Computed values

## Sr3Ag2Zn4Ge6 [I4/mmm]
r2SCAN meta-GGA results
theoretical Eg: 0.00 eV

## K3Eu2TaO6 [C2/m]
DFT (PBE) results
formation energy from the elements: -2.30 eV/atom

## Fe8H3 [Pbam]
DFT (PBEsol) results
volume: 7.8 Å³/atom

## cubic Sc2O3
r2SCAN meta-GGA results
volumetric mass density: 3.85 g/cc
E_compound − E_competing phases: -898 meV atom⁻¹
atomisation energy per atom: 7.17 eV/atom
measured: density = 3.864 g/cm³ (cubic, 298 K), cohesive energy = 7.07 eV per atom (heats of formation)

## Fe3PtC [Pm-3m]
r2SCAN meta-GGA results
volumetric mass density: 10.78 g/cc
E_compound − E_competing phases: 189 meV atom⁻¹
atomisation energy per atom: 5.44 eV/atom
total DOS at the Fermi energy: 0.63 per eV per atom

## RbZn2PS [I4mm]
r2SCAN meta-GGA results
net spin moment: 0.00 μB/atom

## Ta2CoRu [Fm-3m]
r2SCAN meta-GGA results
maximum magnetic moment on an individual atom: 1.68 μB
magnetic polarization J: 0.43 T
magnitude of the spin polarization at the Fermi level: 51 %
E(lowest non-FM order) − E(FM): 28 meV per magnetic atom

## K2Ca3Bi3 [P63/mcm]
DFT (PBE) results
net spin moment: 0.00 μB/atom

## CaCr2O4 spinel
r2SCAN meta-GGA results
maximum magnetic moment on an individual atom: 2.46 μB
magnetic polarization J: 0.00 T
E(lowest non-FM order) − E(FM): -1 meV per magnetic atom
measured: CaCr2O4 (Pnma): ordered moment = 2.88 μB (for Cr, 1.5 K, neutron powder diffraction)

## Zn(OH)2 [Pmn21]
HSE06 hybrid DFT results
theoretical minimum vertical gap between the valence and conduction bands: 4.17 eV

## Ba(N3)2 [I422]
r2SCAN meta-GGA results
formation energy from the elements: -0.22 eV/atom
measured: Ba(N3)2 (P21/m): formation enthalpy = -22 kJ/mol

## Al3CrO6 [R3]
r2SCAN+U results
maximum magnetic moment on an individual atom: 2.42 μB
magnetic polarization J: 0.00 T
E(lowest non-FM order) − E(FM): -2 meV per magnetic atom

## LuNi3S4 [Pm-3n], no spin
r2SCAN meta-GGA results
volume: 15.9 Å³/atom

## MnSe2 [Pnnm]
r2SCAN meta-GGA results
maximum spin polarization of the current over all directions: 39 %
largest altermagnetic splitting between spin-up and spin-down bands: 0.34 eV
avg. altermagnetic splitting ΔE_avg: 0.071 eV
altermagnetic (AM) stabilisation energy ΔE = min(E_non-AM) − min(EAM): 27.5 meV per magnetic atom

## LiPdPb [P63/mmc]
r2SCAN meta-GGA results
net spin moment: 0.00 μB/atom

## V2MoB6 [P6/mmm]
DFT (PBE) results
volume: 8.2 Å³/atom